{"formula": "TaGa2Al", "sg": "I-4m2", "case": "(100) surface, 7.6 Å film", "xc": "PBE", "DOS near E_F (about ±0.2 eV) [states/eV per atom]": 0.489}
{"formula": "CdSiCS", "sg": "P3m1, trigonal", "case": "(11-20)-oriented surface, 10.0 Å film", "xc": "PBEsol", "surface energy per unit area [J m-2]": 0.42}
{"formula": "ordered Sn0.5Ge0.5Se", "sg": "P21/m, monoclinic", "case": "two-dimensional crystal, 3 layers", "xc": "rev-vdW-DF2", "calculated band gap [eV]": 0.74}
{"formula": "Sc5AlN6", "sg": "P2/m", "case": "Se substituting for N (site 3 of 4), 1 in 12", "xc": "r2SCAN+rVV10", "remark": "doubtful: it includes the strain energy of another functional's geometry", "substitution energy E_sub [eV]": 3.77}
{"formula": "PbSO3", "sg": "P21/m", "xc": "r2SCAN", "a-axis lattice constant [Å]": 4.506, "cell parameter along the b axis [Å]": 5.341, "unit cell dimension c [Å]": 6.352, "ρ [g/cc]": 6.490, "average nearest-neighbor distance ⟨d_NN⟩ [Å]": 1.742, "conventional unit-cell parameter β [°]": 105.9, "lab value": "a = 4.542, b = 5.333, c = 6.413 Å (single crystal, X-ray diffraction, on the paper's own axes), density 6.37 g/cm³ (scotlandite, monoclinic, directly measured)"}
{"formula": "ZnGeBr6", "sg": "R3", "case": "sheet, 1 layer", "xc": "PBE+D3(BJ)", "formation energy [eV per atom]": -0.77}
{"formula": "MoS2", "case": "sheet", "xc": "MS2", "VBM depth below vacuum [eV]": 6.09}
{"formula": "ZrMoSe4", "sg": "P-6m2, hexagonal", "xc": "r2SCAN+rVV10", "remark": "doubtful", "DOS near E_F (about ±0.4 eV) [states/eV per atom]": 0.191}